{"formula": "Ba2NbSnO6", "sg": "P4/mmm", "xc": "DFT (PBE)", "average volume per atom [Å^3/atom]": 14.8}
{"formula": "PdSi2Zr", "sg": "#31", "case": "uniaxially strained by -1% along [001]", "xc": "PET-MAD-S 1.6 (machine-learned potential)", "average volume per atom [Å^3/atom]": 15.5}
{"formula": "S3TeZn4", "sg": "#8", "xc": "DFT-LDA", "average volume per atom [Å^3/atom]": 21.1}
{"formula": "AsGa6P4Sb", "sg": "#8", "xc": "DFT (PBEsol)", "average volume per atom [Å^3/atom]": 21.7}
{"formula": "Co2MnNi4Ru", "sg": "#115", "xc": "DFT (PBEsol)", "average volume per atom [Å^3/atom]": 11.0}
{"formula": "AgLi2", "sg": "#160", "xc": "PW91", "average volume per atom [Å^3/atom]": 17.6}
{"formula": "Mg2Se3TeZn2", "sg": "#8", "xc": "DFT (PBE)", "average volume per atom [Å^3/atom]": 26.8}
{"formula": "AgAlCu2", "sg": "#166", "case": "P = 8 GPa", "xc": "DFT (PBE)", "average volume per atom [Å^3/atom]": 13.3}
{"formula": "zinc blende BN", "measured": "volume 5.91 Å³/atom (diffraction)", "xc": "SevenNet-0 (machine-learned potential)", "average volume per atom [Å^3/atom]": 5.9}
{"formula": "TeZr", "sg": "#187", "measured": "volume 23.63 Å³/atom (diffraction)", "xc": "DFT (PBE)", "average volume per atom [Å^3/atom]": 24.1}
{"formula": "HfO6Pb2Sn", "sg": "#160", "case": "uniaxially strained by -4.5% along [11-20]", "xc": "PET-MAD-S 1.6 (machine-learned potential)", "average volume per atom [Å^3/atom]": 13.8}
{"formula": "HfPt2Se6", "sg": "P-3m1", "xc": "PBE+D3(BJ)", "average volume per atom [Å^3/atom]": 21.5}
{"formula": "Cs2F4Hg", "sg": "#139", "xc": "DFT-LDA", "average volume per atom [Å^3/atom]": 20.7}
{"formula": "MnS", "sg": "#166", "measured": "MnS (F-43m): volume 21.95 Å³/atom (diffraction)", "xc": "DFT (PBE)", "average volume per atom [Å^3/atom]": 16.9}
{"formula": "MgSnTe2", "sg": "#187", "xc": "rev-vdW-DF2", "average volume per atom [Å^3/atom]": 39.7}
{"formula": "CaCo2O12Si4", "sg": "#5", "xc": "DFT (PBEsol)", "average volume per atom [Å^3/atom]": 11.2}